First-principles data

Q: What does rVV10 give for HfW4S10 [C2/m, No. 12]?
A: The formation energy from the elements is -0.90 eV per atom.

Q: What does DFT-r2SCAN give for CsNaWCl6 [P312, No. 149]?
A: The formation energy from the elements is -1.47 eV per atom.

Q: What does rev-vdW-DF2 give for Sb2Te2Se [P21/m] (remark: doubtful: it includes the strain energy of another functional's geometry)?
A: The formation energy from the elements is -0.09 eV per atom.

Task: estimate the SCAN+rVV10 result for ScSi2NbO8 [I-4, No. 82] (remark: doubtful: it includes the strain energy of another functional's geometry).
Answer: formation energy from the elements -3.22 eV per atom

Q: What does DFT-HSE06 give for Ti2Ag2NiCuZn2 [P-4m2, No. 115]?
A: The formation energy from the elements is -0.03 eV per atom.

Task: estimate the DFT-r2SCAN result for Zr4Cr [R-3m].
Answer: formation energy from the elements 0.20 eV per atom

Task: estimate the DFT-HSE06 result for Ti2Mo2Ru [I4/mmm, No. 139] (remark: doubtful: it includes the strain energy of another functional's geometry).
Answer: formation energy from the elements -0.51 eV per atom

Q: What does DFT-r2SCAN give for InTaO4 [C2/m, No. 12]?
A: The formation energy from the elements is -2.58 eV per atom.

Task: estimate the MACE-MPA-0 (machine-learned potential) result for TiRhCu2 [P4/nmm].
Answer: formation energy from the elements -0.33 eV per atom

Q: What does r²SCAN+SOC give for ordered NbAs0.4P0.6 [P-6m2, No. 187]?
A: The formation energy from the elements is -0.98 eV per atom.

Task: estimate the DFT-r2SCAN result for BaSr3AsSe2I [Pm, No. 6].
Answer: formation energy from the elements -2.01 eV per atom

Task: estimate the MACE-MPA-0 (machine-learned potential) result for KAgC2 [P4/mmm, No. 123].
Answer: formation energy from the elements 0.27 eV per atom

Task: estimate the RPA@r²SCAN result for Zr2N [P42/mnm, No. 136] (remark: doubtful: it includes the strain energy of another functional's geometry).
Answer: formation energy from the elements -1.30 eV per atom

Q: What does MACE-MPA-0 (machine-learned potential) give for Ti4Ru4C3N [I4mm]?
A: The formation energy from the elements is -0.68 eV per atom.

Task: estimate the BEEF-vdW result for Cu2ZnSiO4 [C2/m, No. 12].
Answer: formation energy from the elements -1.46 eV per atom

Task: estimate the DFT-HSE06 result for V2PdCuS4 [P-3m1, No. 164] (remark: doubtful: it includes the strain energy of another functional's geometry).
Answer: formation energy from the elements -0.84 eV per atom

Q: What does DFT (LDA) give for ordered Mg0.75Hg0.25O [Pmmm, No. 47]?
A: The formation energy from the elements is -2.28 eV per atom.

Q: What does DFT-r2SCAN give for Ta3WMo2 [P4/mmm]?
A: The formation energy from the elements is -0.16 eV per atom.

Task: estimate the WC result for WMoGe2Si2 [Cm, No. 8] (remark: doubtful: it includes the strain energy of another functional's geometry).
Answer: formation energy from the elements -0.26 eV per atom

Task: estimate the DFT-PBEsol result for ZrTaGe2Si2 [C2/m, No. 12].
Answer: formation energy from the elements -0.37 eV per atom

Task: estimate the DFT-PBEsol result for CrNiSe2 [P-31m, No. 162] (remark: not the ground state).
Answer: formation energy from the elements -0.27 eV per atom

Q: What does DFT (LDA) give for Hf2CrN [Immm, No. 71]?
A: The formation energy from the elements is -0.90 eV per atom.

Task: estimate the DFT-r2SCAN result for Zr6GaGe [P-6m2, No. 187].
Answer: formation energy from the elements -0.37 eV per atom

Q: What does DFT (LDA) give for BaAuCd3 [I4mm, No. 107]?
A: The formation energy from the elements is -0.39 eV per atom.

Q: What does vdW-DF-cx give for MgSnP2 [I-42d, No. 122]?
A: The formation energy from the elements is -0.29 eV per atom.

Q: What does DFT-PBEsol give for TaRuNiAl [P4mm, No. 99]?
A: The formation energy from the elements is -0.45 eV per atom.

Q: What does rev-vdW-DF2 give for PtCuGa [P63/mmc, No. 194] (remark: doubtful: it includes the strain energy of another functional's geometry)?
A: The formation energy from the elements is -0.34 eV per atom.

Q: What does SCAN give for Ti2N [P-3m1, No. 164] (remark: doubtful: it includes the strain energy of another functional's geometry)?
A: The formation energy from the elements is -1.47 eV per atom.
Experimentally, Ti2N (P42/mnm) has a formation enthalpy of -397.4 kJ/mol (handbook value quoted as experimental).

Q: What does DFT-HSE06 give for BaAgBiS3 [P21/m, No. 11]?
A: The formation energy from the elements is -0.98 eV per atom.

Task: estimate the PET-MAD-S 1.6 (machine-learned potential) result for Li2InScSe3S [P1, No. 1].
Answer: formation energy from the elements -1.38 eV per atom

Q: What does WC give for Cu5Au [C2/m, No. 12] (remark: doubtful: it includes the strain energy of another functional's geometry)?
A: The formation energy from the elements is -0.01 eV per atom.

Q: What does DFT (LDA) give for RbNaPtC2 [P3m1, No. 156]?
A: The formation energy from the elements is 0.05 eV per atom.